Computed values

compound  symmetry  case  method  calculated band gap Eg [eV]  measured
Li2MgHgF6  R3  +3% uniaxial strain along [0001], other dimensions held  DFT (r2SCAN)  3.61  -
Rh2PtCuAl4  R-3m, #166  -  OFR2  0.00  -
HfSeTe  P-3m1, #164  -  HSE06+D3(BJ)  0.00  -
Li3Zn  Fm-3m, #225  -  DFT-PBEsol  0.00  -
SrLu2S2H4  I4/mmm  +1% uniaxial strain along [100]  DFT (r2SCAN)  0.69  -
Sc4Al3N7  R3m, #160  -  hybrid DFT (HSE06)  1.35  -
Na3Ta2BiO9  P-3m1, #164  -  HSE12  4.06  -
Ca6AgAuAl4  I4/mmm, #139  on the lattice of Ca6AgAuIn4  HSEsol  0.00  -
CdGa2Se4 (cadmium gallium selenide)  P-42m, #111  on the lattice of ZnGa2Se4  hybrid DFT (HSE06)  2.16  unstrained CdGa2Se4 (I-4): band gap = 2.43 eV
Ca2IrZnC  P4/mmm, #123  -  DFT (r2SCAN)  0.00  -
Cs2Cd3Zr2S8  P-1, #2  -  hybrid DFT (HSE06)  3.41  -
HgZn3Se2Te2  Pm  -  AM05  0.24  -
TaRh4Al5  P4/mmm  -  HISS+SOC  0.00  -
RbLiCd3O4  Cm, #8  +0.5% uniaxial strain along [010]  GW (G0W0 from HSE06)  2.33  -
HfO2  P42/nmc  +2% uniaxial strain along [110]  hybrid DFT (HSE06)  6.16  unstrained HfO2 (phase not stated): band gap = 5.8 eV (approximate)
BaMgCdSb2  F222  -  DFT (r2SCAN)  0.33  -